Within PET-OMat-S (machine-learned potential), ordered Zr₀.₅Ti₀.₅O₂ [P-42₁m] (+1% uniaxial strain along [001]) is found to have an energy relative to the unstrained structure of 1.242 meV per atom and a uniaxial stress (+ tensile, − compressive) of 3.382 GPa.
As measured, unstrained Fe2B (I4/mcm) has a volume of 9.24 Å³/atom (diffraction). Within PBEsol, Fe2B [I4/mcm] (-2.4% biaxial strain in the (001) plane) is found to have a cell volume per atom of 8.4 Å³ per atom.
Sn₆SSe₃Te₂ [P3m1] was studied in PBEsol, where its E_form equals -0.38 eV atom⁻¹.
Within HSE06, Sr₄MgZnSb₄ [Cm] (-1.5% biaxial strain in the (001) plane) is found to have a calculated energy band gap of 1.23 eV.
Within DD-r2SCANH, CO₂ [C2/c] is found to have a calculated energy band gap of 11.91 eV.
In₂Ga₂BN₅ [R3m] was studied in PBEsol, where its calculated lowest direct bandgap equals 0.177 eV.
BiInCl6 [R-3] was studied in HSE06, where its cell volume per atom equals 27.7 Å³ per atom.
Mn₂CoPt [P4/mmm] was studied in RPA@PBEsol (remark: doubtful: it includes the strain energy of another functional's geometry), where its E_form equals -0.27 eV atom⁻¹.
Within PBEsol, BiSbSe₃ [P-1] is found to have an E_form of -0.28 eV atom⁻¹.
Within DD-r2SCANH, CHBr₃ [P6₃] (at 3 GPa) is found to have a calculated energy band gap of 5.95 eV.
Within PET-OMat-S (machine-learned potential), Tl2GeTe [I-42d] is found to have an E_form of 0.05 eV atom⁻¹.
In experiments on CdSnO3 (phase not stated), the bulk modulus is 185 GPa. Within SevenNet-0+D3(BJ) (machine-learned potential), CdSnO₃ [R-3c] is found to have a K0 of 165 GPa.
Mg₄SnSe₅ [R-3m] (+1.12% shear strain between [0001] and [11-20]) was studied in HSE06, where its calculated energy band gap equals 1.37 eV.
C₄H₅N₃O₂ [P1] (at 2 GPa) was studied in LDA, where its calculated lowest direct bandgap equals 2.065 eV.
ordered Ga₀.₇₅Al₀.₂₅N [P3m1] (+1.6% uniaxial strain along [0001]) was studied in PBEsol, where its cell volume per atom equals 11.3 Å³ per atom.
CsRb2Au3Sb2 [R-3m] was studied in WC, where its calculated energy band gap equals 0.99 eV.
Within HSE06, MnNi2In3 [P4/mmm] is found to have a cell volume per atom of 16.7 Å³ per atom.
Na2LiFeH6 [Fm-3m] was studied in r2SCAN, where its cell volume per atom equals 8.9 Å³ per atom.
Ti₃TaCo₄Al₄ [Pmm2] (+0.5% biaxial strain in the (001) plane) was studied in PBEsol, where its cell volume per atom equals 13.5 Å³ per atom.
Zr₂Hf₂C₃N [R-3m] (on the lattice of Zr2Ti2C3N) was studied in TPSS, where its DOS within ~0.2 eV of EF equals 0.146 states/eV per atom.
V3Ag [Pm-3m] (at 5 GPa) was studied in PBEsol, where its cell volume per atom equals 13.6 Å³ per atom.
Tl₂BaCd₂Se₄ [C2/m] was studied in r2SCAN (remark: without LO-TO splitting), where its maximum zone-center phonon frequency (no LO-TO splitting) equals 186 cm-1.
Within PBEsol, Au₇Mn₂ [P-31m] (remark: not the ground state) is found to have a DOS within ~0.2 eV of EF of 0.453 states/eV per atom, a spin polarisation near the Fermi level of -38.98 % and a maximum spin magnetic moment on a single atom of 3.937 Bohr magnetons.
MoOBr2 [C2/m] (at 6 GPa) was studied in HSE06, where its calculated energy band gap equals 0.00 eV.